Simulation summary

| crystal | symmetry | case | method | volume [Å³/atom] | expt. |
|---|---|---|---|---|---|
| Nb2Mo5 | I4/mmm | +0.8% uniaxial strain along [110] | r2SCAN | 16.3 | - |
| triclinic C17H10FN3O2 | P-1, #2 | - | rVV10 | 9.7 | volume 10.26 Å³/atom (293 K, diffraction) |
| triclinic C4H5N3O2 | P1, #1 | uniaxial strain ε = -2% along [010] | HSE06+D3 | 9.4 | unstrained C4H5N3O2 (P1): volume 9.69 Å³/atom (105 K, diffraction) |
| Bi3SbV4O16 | P2 | +1.6% biaxial strain in the (100) plane | r2SCAN | 13.6 | - |
| trigonal LaScAl2O6 | P-3m1, #164 | - | PBEsol | 11.8 | - |
| rocksalt CdS | - | ε_biax = +2.4% in the (111) plane | HSE06 | 20.9 | unstrained CdS (F-43m): volume 24.81 Å³/atom (diffraction) |
| orthorhombic CSe2 | Pnma, #62 | - | rVV10 | 28.2 | - |
| Li2MgBr4 | Cmmm | - | r2SCAN | 23.4 | - |
| rhombohedral PbReF6 | R-3m, #166 | - | TM | 13.7 | - |
| MgGa | C2/m | +1.6% uniaxial strain along [001] | BEEF-vdW | 20.1 | unstrained MgGa (I41/a): volume 19.16 Å³/atom (diffraction) |
| tetragonal Mn8Co10NiPd | I4/mmm, #139 | at 5 GPa | MACE-MPA-0 (machine-learned potential) | 11.6 | - |
| monoclinic Sr2RuCuZn6 | C2/m, #12 | ε_biax = +3% in the (001) plane | HSE06 | 21.8 | - |
| La2TaNbO8 | C2 | -2.25% biaxial strain in the (100) plane | r2SCAN | 13.5 | - |
| tetragonal Co2CuAl4 | I4/mmm, #139 | - | OFR2 | 13.2 | - |
| trigonal SrRu2S6 | P-31m, #162 | - | vdW-DF-cx | 19.1 | - |
| tetragonal Sc2AgGa2 | P4/mbm, #127 | - | PBEsol | 18.4 | - |